DFT (PBE) gives Ta6C2N (P312) (-0.75% biaxial strain in the (0001) plane) a lattice constant a of 5.339 Å, a lattice constant c of 4.974 Å, a density of 15.20 g/cm³, a mean distance to the nearest neighbour of 2.169 Å, a shortest distance from Ta to its first shell of neighbours of 2.167 Å and a longest distance from Ta to its first shell of neighbours of 2.179 Å. DFT (PBEsol) predicts that In2AlGaAsSb3 (Amm2) has a lattice constant a of 4.389 Å, a lattice constant b of 8.828 Å, a lattice constant c of 12.46 Å, a density of 5.275 g/cm³, a mean distance to the nearest neighbour of 2.631 Å and a shortest distance from In to its first shell of neighbours of 2.658 Å. DFT (PBEsol) gives Lu3TaO7 (C2221) a hole mass (harmonic mean over directions) of 1.701 m_e. rev-vdW-DF2 predicts that MgCu2O3 (P4mm) has a volume of 12.4 Å³ per atom. As measured, MgCu2O3 (Pmmn) has a volume of 9.94 Å³/atom (diffraction).